Calculated properties

Q: What does BEEF-vdW give for lead replacing molybdenum (next to 8 Mo) in W3Mo5 in Im-3m (substitution level 1/20)?
A: The density of states within about 0.4 eV of the Fermi level is 0.551 states/eV per atom.

Q: What does DFT-LDA give for silver replacing yttrium in ThSi2-type YSi2 (dopant: Ag, 10%)?
A: The density of states within about 0.4 eV of the Fermi level is 0.438 states/eV per atom.

Task: estimate the SevenNet-l3i5 (machine-learned potential) result for Pt6Zn2Pb3Sb in Pm (remark: doubtful: it relaxed to a cell whose proportions differ from the given one's by over 8%).
Answer: bulk modulus 97 GPa

Task: estimate the r²SCAN result for a neutral zinc vacancy (11-fold site) in Sr2Ca2Zn3 in R-3m (28-atom supercell).
Answer: density of states within about 0.4 eV of the Fermi level 0.797 states/eV per atom

Task: estimate the r²SCAN result for a neutral copper vacancy (next to 5 Al and 3 Ni) in Pt2NiCu2Al7 in Cm (36-atom supercell).
Answer: density of states within about 0.4 eV of the Fermi level 0.411 states/eV per atom

Q: What does r²SCAN give for the (11-20) surface of LaY4Al2 in R-3m (8.0 Å film)?
A: The mean distance to the nearest neighbour is 3.096 Å, the distance between the film's outermost nuclei is 5.723 Å and the shortest distance between two atoms is 3.024 Å.

Task: estimate the G0W0+BSE result for a 2D sheet of 4H-CdBr2 (2L).
Answer: binding energy of the lowest direct exciton 0.822 eV and energy of the lowest bright exciton 4.944 eV

Experimentally, LaVO4 (P21/c) has an optical gap of 3.4 eV (roughly, from a Tauc plot that assumes an indirect gap, at room temperature, by diffuse reflectance, on a polycrystal).
Task: estimate the HSE result for sodium replacing lanthanum in tetragonal LaVO4 in I4_1/amd (substitution level 1/6).
Answer: calculated widest gap near the Fermi level 3.578 eV, calculated gap between filled and empty levels 0.410 eV, net spin moment of the cell 2 μB and largest spin moment on one atom 0.432 μB

Task: estimate the GGA-PBEsol result for a neutral As vacancy (4-fold site) in KMg2Cd2As3 in R-3m (32-atom cell) (remark: doubtful: the moment doesn't fit the electron count, so bands are partly filled on this k-mesh).
Answer: net spin moment of the cell 0.556 μB and largest spin moment on one atom 0.043 μB

Q: What does r²SCAN give for Ta2Ge(101) in I4/mcm (t_film = 10.0 Å)?
A: The mean distance to the nearest neighbour is 2.600 Å, the distance between the film's outermost nuclei is 8.721 Å and the shortest distance between two atoms is 2.544 Å.

Q: What does LC-ωPBE give for potassium replacing cesium in CsZn4P3 in P4/mmm (substitution level 1/4)?
A: The calculated widest gap near the Fermi level is 5.198 eV and the calculated gap between filled and empty levels is 5.198 eV.

Q: What does BEEF-vdW give for a neutral zirconium vacancy in HfZrIr4Zn2 in P4/mmm (32-atom supercell)?
A: The density of states within about 0.4 eV of the Fermi level is 0.331 states/eV per atom.

Task: estimate the GGA-PBEsol result for lithium replacing silicon (site 1 of 2) in SiO2 in C2/m (substitution level 1/12) (remark: doubtful: it relaxed to a cell whose proportions differ from the given one's by over 8%).
Answer: net spin moment of the cell 1 μB and largest spin moment on one atom 0.328 μB

Q: What does HSEsol+SOC give for CdGeO3 perovskite(001) (t_film = 10.5 Å)?
A: The calculated band gap is 2.6 eV.

Q: What does HSE give for a (001) film of HfNb6Mo2 (about 9 Å thick (on the ordered crystal's own axes), with Ti for the outermost Nb)?
A: The work function is 3.3 eV.

Q: What does r²SCAN+D3(BJ) give for neutral cadmium on the zinc site in CdZn3Sn2O8 in R-3m (28 atoms per supercell, pure elements as reference)?
A: The formation energy is 0.9 eV.

Task: estimate the RPA@r²SCAN result for Ta3Nb3B8 in P-1.
Answer: energy of mixing from Ta3B4 and Nb3B4 in the Immm structure 3.710 meV/atom

Task: estimate the r²SCAN result for Mg4Zn4Te3Se5 in P1.
Answer: formation energy -1.0 eV/atom

Task: estimate the DFT-LDA result for MgYScAl(110) in F-43m (t_film = 5.0 Å) (remark: doubtful: it includes the strain energy of another functional's geometry).
Answer: surface energy 1.4 J/m2

Q: What does HISS give for Ru3Co3Ni2Al4(100) in P2/m (t_film = 6.1 Å)?
A: The density of states within about 0.2 eV of the Fermi level is 0.210 states/eV per atom, the spin polarisation near the Fermi level is 5.04 % and the largest spin moment on one atom is 1.820 μB.

Q: What does BEEF-vdW give for tin replacing vanadium in 1T-VSe2 (substitution level 1/9) (remark: not the ground state; doubtful)?
A: The substitution energy is 1.9 eV.

Task: estimate the r²SCAN+SOC result for Sr2Zn3InAl4 in P-4m2.
Answer: density of states within about 0.4 eV of the Fermi level 0.304 states/eV per atom

Q: What does r²SCAN+SOC give for SrPdSi3(100) in I4mm (t_film = 8.5 Å)?
A: The calculated band gap is 0.0 eV.

Task: estimate the r²SCAN result for Sn substituting for Pt in L12 Pt3In in Pm-3m (1 in 24).
Answer: density of states within about 0.4 eV of the Fermi level 0.498 states/eV per atom

Task: estimate the HSE result for Ca4CoNiO6 in C2/m.
Answer: largest spin moment on one atom 0.967 μB

Q: What does r²SCAN give for Y4Au5In in P4/mmm?
A: The density of states within about 0.2 eV of the Fermi level is 0.553 states/eV per atom.

Task: estimate the r²SCAN+rVV10 result for chlorine replacing sulfur (site 1 of 8) in BeCdZn2S4 in Cm (substitution level 1/16) (remark: doubtful: it includes the strain energy of another functional's geometry).
Answer: substitution energy 1.2 eV

Task: estimate the HSE result for Ti2NbCo3(001) in Imma (t_film = 11.7 Å).
Answer: work function 4.3 eV

Q: What does GGA-PBEsol give for PtCu3(11-20) in R-3m (t_film = 4.0 Å)?
A: The density of states within about 0.2 eV of the Fermi level is 0.759 states/eV per atom.

Task: estimate the rVV10 result for Zr2Si(001) in I4/mmm (t_film = 7.6 Å) (remark: doubtful: it includes the strain energy of another functional's geometry).
Answer: surface energy 2.0 J/m2

Task: estimate the r²SCAN result for a 2D sheet of WMoS3Se (remark: doubtful).
Answer: ionization potential 6.1 eV

Q: What does GGA-PBEsol give for MgGdAg(10-10) in P-62m (t_film = 13.2 Å) (remark: not the ground state)?
A: The surface energy is 1.2 J/m2.